DFT results

crystal & space group & case & theory & remark & theoretical band gap [eV] & lab value \\
\hline
cubic perovskite SnCsF$_3$ & - & - & PBEsol & - & 1.37 & - \\
HfSi$_5$N$_8$ & R$\bar{3}$m & on the lattice of GeSi5N8 & PBE0@PBE & - & 3.87 & - \\
ordered In$_{0.5}$Ga$_{0.5}$N & Cm & - & HSE06@PBE & - & 1.66 & In0.5Ga0.5N (alloy, wurtzite, P63mc): band gap 1.75 eV (film, 295 K, optical absorption) \\
HfAl$_4$MgN$_6$ & Cm & - & PBE0@PBE & - & 5.76 & - \\
ordered WS$_{0.75}$Se$_{1.25}$ & P3m1 & -1% biaxial strain in the (0001) plane & LDA & - & 0.70 & - \\
Cd5HgS2Se4 & P3m1 & +0.8% biaxial strain in the (0001) plane & HSE06@PBE & - & 1.05 & - \\
WSnSe$_4$ & P2/m & at 3 GPa & rVV10 & - & 0.00 & - \\
HfSnS2Se2 & - & sheet & BLYP & - & 0.00 & - \\
Co$_2$Ge & Pnma & +2% biaxial strain in the (010) plane & PBEsol & - & 0.00 & unstrained Co2Ge (hexagonal, P63/mmc): band gap 0 eV (metallic, no gap) \\
6H-SiC & - & +2% biaxial strain in the (10-10) plane & PBE & - & 1.77 & unstrained SiC (6H, P63mc): band gap 3.0 eV (298 K) \\
wurtzite GaAs & P6$_3$mc & - & HSE06@PBE & - & 1.12 & GaAs (zincblende, F-43m): band gap 1.42 eV (300 K, spectroscopic ellipsometry) \\
ZrHfSiGeTe$_8$ & - & free-standing 2D crystal, +1% uniaxial strain along a shortest lattice vector & HSE06@PBE & - & 1.39 & - \\
MoVP2I2 & P-6m2 & at 1.5 GPa & HSEsol & - & 0.00 & - \\
Cd$_3$SeTe$_2$ & P$\bar{3}$m1 & at 3 GPa & PBE & - & 0.00 & - \\
CrSr$_2$GeO$_6$ & Fm$\bar{3}$m & on the lattice of Sr2CrSnO6 & PBEsol & - & 0.00 & - \\
AlN & - & +1% biaxial strain in the (0001) plane & PBE & - & 3.81 & unstrained AlN (wurtzite, P63mc): band gap 6.28 eV (300 K) \\
Al$_2$GaInN$_4$ & Pm & - & r²SCAN & - & 2.12 & - \\
Sn$_3$CdS$_4$ & R$\bar{3}$m & -1.5% uniaxial strain along [0001] & AM05 & doubtful: the gap is so narrow that the bands may be crossed or inverted & 0.04 & - \\
Ba$_2$CsAsCl$_2$ & P$\bar{6}$m2 & +0.75% uniaxial strain along [11-20] & GW (G0W0@PBE) & - & 1.76 & - \\
rhombohedral GeSe & R3m & - & GW (G0W0@PBE) & doubtful: the step to a band edge, which was taken from another method's bands, may not hold here & 0.16 & GeSe (orthorhombic, Pnma): band gap 1.16 eV \\
YAgOSe & R3m & at 12 GPa & PBEsol & - & 0.54 & - \\
wurtzite BAs & P63mc & - & HSE06@PBE & - & 1.78 & BAs (zincblende, F-43m): band gap 1.82 eV \\
NaNSe$_2$ & Imm2 & - & WC & doubtful: the gap is so narrow that the bands may be crossed or inverted & 0.07 & - \\
MoW$_2$Ta & P2/m & +1% uniaxial strain along [010] & WC & - & 0.00 & - \\
ZnCd$_2$SeTe$_2$ & Imm2 & - & PBEsol & - & 0.51 & - \\
K$_3$Br$_2$I & I4/mmm & - & PBEsol & - & 3.94 & - \\
Mn$_{2}$Si$_{2}$Sm & I4/mmm & -3% equibiaxial strain in (001), other strain components zero & PBEsol & - & 0.00 & - \\
In3GaSe3S & P3m1 & at 8 GPa & GW (G0W0@PBE) & - & 1.24 & - \\
HfS$_2$ & - & free-standing 2D crystal & HSE06@PBE & - & 2.24 & - \\
cubic La2O3 & Ia-3 & - & PBE+D3 & - & 3.60 & La2O3 (C-form, Ia-3): optical gap 5.6 eV (film, onset of strong absorption, UV absorption edge) \\
NbW2Si6 & Fmmm & +2% uniaxial strain along [001], other dimensions held & PBEsol & - & 0.00 & - \\
SnO & Pmn21 & - & LDA & - & 1.40 & SnO (P4/nmm): band gap 0.7 eV \\